DFT (PBE) run on LiBaAs (space group P6̄m2, #187) finished: theoretical Eg (direct) = 0.589 eV
HSE06@PBE run on LiGaS₂ (space group P2₁, #4), ε = +3.6% along [100], all other strain components zero finished: theoretical Eg (direct) = 3.314 eV [measured: LiGaS2 (Pna21): optical gap = 4.02 eV (at 80 K, from a Tauc plot of absorption, on a single crystal)]
HSE06@PBE run on ordered Sn₁.₅Ge₁.₅N₄ (space group Imm2, #44) finished: theoretical Eg (direct) = 1.260 eV
HSE06@PBE run on ordered Hf₀.₅Zr₀.₅O₂ (space group P2₁, #4) finished: theoretical Eg (direct) = 6.248 eV
AM05 run on BiGaS₃ (space group P2₁/m, #11), with the lattice vectors of BiInS₃ finished: theoretical Eg (direct) = 1.048 eV
B3LYP run on Ti₂N₂O (space group Cmc2₁, #36), with the lattice vectors of Ge₂N₂O finished: theoretical Eg (direct) = 3.518 eV
B3PW91 run on AlB₃P₄ (space group P4̄3m, #215), +1.5% [111] uniaxial strain finished: theoretical Eg (direct) = 2.164 eV
HSE06@PBE run on Al₆PAs₃Sb₂ (space group Pmm2, #25), +1.2% [010] uniaxial strain finished: theoretical Eg (direct) = 1.396 eV
MS2 run on Sr2TiPbO6 (space group Amm2) finished: theoretical Eg (direct) = 1.821 eV
DFT (PBEsol) run on ordered Ge₀.₅Sn₀.₅SSe, two-dimensional structure, uniaxial Δa/a0 = +1.2%, with a the shortest lattice vector finished: theoretical Eg (direct) = 0.573 eV
WC run on Ba₂TiSnO₆ (space group Pmm2, #25) finished: theoretical Eg (direct) = 2.205 eV
hybrid DFT (HSE06) run on PbFe2TiO6 (space group R3), on the lattice of BaFe2TiO6 finished: theoretical Eg (direct) = 2.642 eV, highest spin moment of any atom = 4.137 Bohr magnetons